First-principles data

We ran rVV10 on YAlN2 (space group P4/mmm) (remark: without LO-TO splitting) and found that its top zone-centre optical mode is 587 1/cm. We ran DFT (LDA) on cubic strontium titanium trioxide (space group Pm-3m) and found that its computed minimum direct band gap is 2.099 eV. When it is measured, the smallest direct gap is 3.75 eV (perovskite, ellipsometry). When SiCl3 (space group C2/m) (+2.25% shear strain between [010] and [100]) is calculated with HSE06@PBE, the computed minimum direct band gap is 6.204 eV. When LaLuSi2O7 (space group C2) (shear strain of +2.25% between the [100] and [010] directions) is calculated with DFT-PBEsol, the electron effective mass is 0.51 mₑ. We ran DFT-PBE on NbSi2C3 (space group P3m1) ((11-20) plane strained biaxially by -2.4%) and found that its density of electronic states g(E) within roughly 0.4 eV on either side of the Fermi level is 0.287 states/eV per atom, its E_strained − E_unstrained is 18.98 meV atom⁻¹ and its average in-plane stress (σxx + σyy)/2 (tensile > 0) is -11.02 GPa. We ran r2SCAN+D3(BJ) on ordered Sc2Se0.5Te2.5 (space group Cm) (at 4 GPa) and found that its volume is 26 Å^3/atom. When BaZnNF (space group P4/nmm) is calculated with PBEsol+D3, the electron effective mass is 0.29 mₑ. When CrW3CN3 (space group P3m1) is calculated with WC, the computed E_gap is 0.0 eV. When ordered MgS0.5Se0.5 (space group R-3m) ((11-20) plane strained biaxially by -1.2%) is calculated with mBJ, the electron effective mass is 0.36 mₑ. We ran PBE+U on Li2V3GaO8 (space group P2/c) and found that its net spin moment is 0.3 μB per atom. We ran r2SCANh on ordered Hf0.75Zr0.25O2 (space group C2/m) ((001) plane strained biaxially by -1%) and found that its computed E_gap is 5.4 eV. When moschelite (dimercury diiodide) is calculated with HSE03, the computed E_gap is 2.1 eV. Experimentally, it has a band gap of 2.37 eV (at 300 K, by optical absorption, on a single crystal). When NaH (sodium hydride) (space group Fm-3m) ((001) plane strained biaxially by +2%) is calculated with DFT-HSE06, the computed minimum direct band gap is 5.692 eV. We ran revPBE on B2NP (space group Cm) (remark: doubtful: it includes the strain energy of another functional's geometry) and found that its ΔHf is -0.2 eV/atom. We ran EAM (force field) on MoCoNi2 (space group F-43m) and found that its volume is 13 Å^3/atom. We ran DFT-r2SCAN on WSe3 (tungsten triselenide) (space group P-421m) and found that its computed minimum direct band gap is 1.114 eV. We ran DFT-PBE on Li2Mn3NbO8 (space group C2/m) and found that its net spin moment is 0.3 μB per atom. We ran PET-OMat-S (machine-learned potential) on MgGeAs2 (magnesium germanium diarsenide) (space group Pna21) and found that its lowest Γ-point phonon frequency excluding acoustic modes (imaginary reported as negative) is 51.27 1/cm. When Ag3Sb (space group Pmmn) is calculated with DFT-PBEsol, the volume is 19 Å^3/atom. As measured, it has a volume of 19.03 Å³/atom (diffraction). When BiScO3 (bismuth scandium oxide) (space group P3m1) is calculated with DFT-PBE, the volume is 14 Å^3/atom. As measured, BiScO3 (C2) has a volume of 13.73 Å³/atom (diffraction). When In4Ga3As7 (space group R3m) (R3m ordering, 14% unlike pairs) is calculated with PET-OMAD-S+D3(BJ) (machine-learned potential), the energy relative to the R3m ordering with 29% unlike pairs is -0.277 meV atom⁻¹. When CeB3C3 (space group R3m) ((0001)-plane biaxial strain: +3%, cell clamped out of plane) is calculated with DFT-PBEsol, the nearest-neighbor distance averaged over all atoms is 1.693 angstrom, the distance from boron to the closest atom in its first coordination shell is 1.543 angstrom and the first-shell B bond distance (max.) is 1.620 angstrom. We ran WC on AcH2 (actinium dihydride) (space group Fm-3m) (-0.75% strain applied along the [111] axis) and found that its density of electronic states g(E) within roughly 0.2 eV on either side of the Fermi level is 0.308 states/eV per atom and its mean Fermi velocity ⟨vF⟩ is 5.599 10⁵ m/s. When TiVO4 (space group Pmn21) is calculated with DFT-PBEsol, the unit-cell edge length a is 3.723 angstrom, the b-axis lattice constant is 5.894 angstrom, the unit-cell parameter c is 8.794 angstrom, the density is 2.802 g/cm^3, the nearest-neighbor distance averaged over all atoms is 1.798 angstrom and the closest interatomic contact involving vanadium is 1.707 angstrom.